Calculated properties

| Formula | Symmetry | Case | Theory | Remark | Result | experiment |
|---|---|---|---|---|---|---|
| Cs3NiO2(O2)2 | P-1, triclinic | - | r2SCAN+U | - | volume 22.4 Å³/atom | - |
| Rb2NaGaF6 | Fm-3m, cubic | - | HSE06 | - | calculated least direct gap 8.67 eV | - |
| CsV2HS2 | P4/mmm, tetragonal | double counting: following, kelvin: 600 | PBEsol+DMFT at 600 K, paramagnetic | - | paramagnet's gap by DMFT 0.0 eV; paramagnet's largest lasting local moment along one axis by DMFT 1.9 μB; largest instantaneous local moment along one axis by DMFT 2.43 μB | - |
| Ba4Sb2S9 | I-4, tetragonal | - | r2SCAN+rVV10 | - | energy of formation -1.37 eV/atom | - |
| NdAl2Si2 | P-3m1 | - | PBE | 4f moments left out | net moment 0.00 μB/atom | - |
| MoTeO6 | R-3 | - | HSE06 | - | calculated band gap 2.88 eV | - |
| LiHgAsO4 | I-4, tetragonal | - | r2SCAN | - | net moment 0.00 μB/atom | - |
| PbCd2O4 | Pbam | - | mBJ | - | calculated excess of the least direct gap over the band gap in mBJ 0.10 eV | - |
| matlockite-type PbBrF | - | - | diffusion Monte Carlo on cohesion (with LDA's fixed nodes) | - | cohesive energy by diffusion Monte Carlo 3.61 eV per atom | - |
| K3FeF6 | I4/m, tetragonal | - | r2SCAN+U | the magnetic order is undecided | net moment 0.50 μB/atom | - |
| Na2RuNbO6 | C2/m | - | r2SCAN | - | largest atomic moment 1.42 μB; magnetisation 0.00 T; size of the spin polarisation at Fermi level 0.0 %; lead of parallel spins over the best other order -144 meV per magnetic atom | - |
| gamma-Fe2SiO4 | Fd-3m | - | r2SCAN+U | - | magnetisation 0.00 T; lead of parallel spins over the best other order -10.3 meV per magnetic atom | - |
| HgCl | P-1, triclinic | - | r2SCAN+rVV10 | - | net moment 0.00 μB/atom | - |
| LiSrAlAs2 | I-4m2, tetragonal | - | r2SCAN | - | density 4.18 g/cm³; energy above competing phases 12 meV/atom; cohesive energy 3.54 eV/atom | - |
| SmIrBi | P-62m | - | r2SCAN | - | volume 23.1 Å³/atom | - |
| BeMnCrO4 | Pnma, orthorhombic | - | r2SCAN | - | net moment 0.00 μB/atom | - |
| Li2CO3 | C2 | - | r2SCAN+rVV10 | - | density 2.15 g/cm³; energy above competing phases -232 meV/atom; cohesive energy 5.30 eV/atom | Li2CO3 (monoclinic, C2/c): density = 2.11 g/cm³ |
| Cs2MnAuCl6 | I4/mmm, tetragonal | - | r2SCAN+U | - | calculated least direct gap 0.20 eV | - |
| Co2BeSi | P21 | - | r2SCAN | - | energy of formation -0.31 eV/atom | - |
| RhTeCl | C2/m, monoclinic | - | r2SCAN+rVV10 | - | exfoliation energy 19.0 meV/Å²; depth of a free layer's highest filled level below the vacuum's 5.77 eV; net moment of a free layer 0 μB per nm²; calculated excess of a free layer's least direct gap over its band gap 0.00 eV; calculated excess of a free layer's band gap over the crystal's 0.49 eV | - |
| Li2ZnSiSe4 | Pc, monoclinic | - | HSE06 with spin-orbit coupling | - | Rashba coefficient of the conduction edge in HSE06 0.08 eV Å; share of the conduction edge's spins on one axis in HSE06 52 %; overall share of the conduction edge's spins on one axis in HSE06 52 %; valley splitting of the valence edge in HSE06 0.000 meV; excess of the least direct gap over the band gap with spin-orbit coupling in HSE06 0.11 eV | - |
| Tl3In3Se2S4 | R-3m | - | r2SCAN | - | density 6.83 g/cm³; energy above competing phases 16 meV/atom; cohesive energy 3.20 eV/atom | - |
| ScBeCF | P-3m1, trigonal | - | r2SCAN | - | volume 10.9 Å³/atom | - |
| Ti2NbB6 | P6/mmm | - | r2SCAN | - | shear modulus 252.2 GPa; Young's modulus 579 GPa | - |
| Li3BO3 | R3, rhombohedral | - | r2SCAN | - | volume 9.0 Å³/atom | Li3BO3 (P21/c): volume = 8.74 Å³/atom (diffraction) |
| Cs2Hg3Te4 | Pbcn | no spin | r2SCAN+rVV10 | - | density 6.73 g/cm³; cohesive energy 2.15 eV/atom | - |
| Hg3Ni2Te2Cl6 | P-3m1 | - | PBE | - | largest atomic moment 1.48 μB; magnetisation 0.00 T; lead of parallel spins over the best other order -1 meV per magnetic atom | - |
| GdBe2B4O8(BO3) | Pna21, orthorhombic | - | r2SCAN | - | calculated least direct gap 4.66 eV | - |
| CoHfF6 | R-3m, rhombohedral | - | r2SCAN+U | - | density 4.46 g/cm³; energy above competing phases 19 meV/atom | - |
| Tl2FeCl5 | P4/mmm, tetragonal | - | r2SCAN+U+rVV10 | - | calculated least direct gap 2.05 eV | - |
| BaMnSb2 | P4/nmm | - | PBE | - | net moment 0.00 μB/atom | - |
| KNa2BrF2 | P4/mmm, tetragonal | - | r2SCAN | - | density 2.79 g/cm³; cohesive energy 3.61 eV/atom | - |